B3PW91 run on orthorhombic Pb2SSe in No. 59 finished: computed minimum vertical band gap = 1.426 eV [measured: PbS0.5Se0.5 (alloy, Fm-3m): band gap 0.33 eV (300 K)]
PET-OMat-S (machine-learned potential) run on tetragonal Y2O3 in No. 115 finished: Voigt–Reuss–Hill shear modulus = 57.15 GPa, Young's modulus E in the Hill approximation = 146.0 GPa, elastic stiffness constant C11 = 181.0 GPa, elastic stiffness constant C12 = 99.60 GPa, elastic stiffness constant C13 = 50.60 GPa, elastic stiffness constant C33 = 219.1 GPa [measured: Y2O3 (Ia-3): shear modulus 66.3 GPa (single crystal, 295 K, Brillouin spectroscopy); Y2O3 (cubic, Ia-3): Young's modulus 179 GPa (ceramic)]
DFT (PBE) run on monoclinic TiGeSi in No. 3, at a pressure of 8 GPa finished: longest center-to-vertex distance in the Si coordination polyhedron = 3.232 Å, relative volume variation = -5.529 %
DFT (PBE) run on hexagonal MoNbSi in No. 189 finished: DOS within ~0.2 eV of E_F = 0.409 states/eV per atom
r2SCAN meta-GGA run on Na3Li2CrO4 in Pmn21 finished: magnetic moment = 0.30 μ_B/atom
PET-OMAD-S (machine-learned potential) run on ε-SnCu3 in No. 59, +1.5% biaxial strain parallel to (001) finished: cell volume per atom = 13.9 Å3/atom [measured: unstrained SnCu3 (Pmmn): volume 14.05 Å³/atom (diffraction)]
HSE06 hybrid DFT run on tetragonal Ti2EuBaO6 in No. 121 finished: maximum site-projected spin moment = 6.736 μB
DFT (PBEsol) run on rhombohedral Ti2Zr2HfN5 in No. 166, -0.8% biaxial strain parallel to (0001) finished: cell volume per atom = 10.6 Å3/atom
DFT (PBE) run on trigonal V2HfC2Si in No. 156, -2.4% biaxial strain parallel to (0001) finished: DOS within ~0.2 eV of E_F = 0.723 states/eV per atom, mean in-plane normal stress in the tension-positive convention = -6.877 GPa
DFT (PBE) run on YNbO4 in Pmc21 finished: cell volume per atom = 12.5 Å3/atom [measured: YNbO4 (C2/c): volume 12.22 Å³/atom (diffraction)]
DFT (PBE) run on hexagonal close-packed Tm, +3% biaxial strain parallel to (0001) finished: maximum site-projected spin moment = 1.209 μB [measured: unstrained Tm (hexagonal, P63/mmc): ordered moment 7 μB (for Tm, neutron diffraction)]
DFT (PBEsol) run on orthorhombic NbTa3O10 in No. 38, uniaxial strain ∥ [100]: +1% finished: longest center-to-vertex distance in the Nb coordination polyhedron = 1.997 Å, mean lateral strain ε_lat = -0.093 %
PET-MAD-S 1.6 (machine-learned potential) run on rock salt SrS in No. 225, uniaxial strain ∥ [001]: +1% finished: E_strained − E_unstrained = 0.951 meV atom⁻¹, applied uniaxial stress (σ > 0 for tension) = 1.071 GPa
DFT (PBE) run on monoclinic SnCuAg2 in No. 11 finished: cell volume per atom = 17.9 Å3/atom
SevenNet-0 (machine-learned potential) run on Y2CoAl8 in P4/mmm finished: cell volume per atom = 18.0 Å3/atom
DFT (PBEsol) run on BaFCl in P4/nmm, on the lattice of SrFCl finished: computed bandgap = 4.77 eV